{"compound": "FrGaP", "space_group": "Immm, orthorhombic", "system": "Si substitutional on P (Si_P), 25% Si", "method": "r2SCAN+D4+SOC", "DOS near E_F (about ±0.4 eV) [states/eV per atom]": 0.300}
{"compound": "(001)-oriented FeB-type zirconium monogermanide surface", "system": "10.7 Å film", "method": "GGA-PBEsol", "DOS near E_F (about ±0.2 eV) [states/eV per atom]": 0.510}
{"compound": "Zr2Co", "space_group": "I4/mcm, tetragonal", "system": "Sc substitutional on Zr (Sc_Zr), 1 in 16", "method": "r²SCAN", "DOS near E_F (about ±0.4 eV) [states/eV per atom]": 1.020}
{"compound": "(100)-oriented Ti6MoCu surface", "space_group": "I4/mmm, tetragonal", "system": "10.7 Å film", "method": "SOGGA", "workfunction [eV]": 4.08}
{"compound": "HfRhPdSn", "space_group": "F-43m, cubic", "system": "neutral vacant Sn site (Va_Sn), 32-atom cell, from the pure elements", "method": "rMS-RPBEl", "remark": "doubtful: it includes the strain energy of another functional's geometry", "defect formation enthalpy ΔH_f [eV]": 2.31}
{"compound": "NiFe", "system": "(110) film, about 10 Å thick ({110} on the underlying cubic axes), with Co for the outermost Fe", "method": "GGA-PBEsol", "average nearest-neighbor distance [Å]": 2.397, "vertical height h between the lowest and highest atoms [Å]": 8.420, "nearest-neighbor distance between a substituted site and the rest of the film [Å]": 2.368}
{"compound": "wurtzite-derived Mg2PN3", "system": "Sb substitutional on Mg (Sb_Mg), 1 in 16", "method": "TM", "remark": "doubtful", "calculated widest DOS gap near the Fermi level E_F [eV]": 0.615, "lab value": "undoped Mg2PN3 (Cmc21): band gap = 5.3 eV (powder, N K-edge X-ray emission and absorption spectroscopy)"}
{"compound": "(0001)-oriented Cu3Si2 surface", "space_group": "R-3m, rhombohedral", "system": "9.8 Å film", "method": "r²SCAN", "average nearest-neighbor distance [Å]": 2.467, "slab thickness between the outermost nuclei [Å]": 7.812, "minimum atomic pair distance r_min [Å]": 2.449}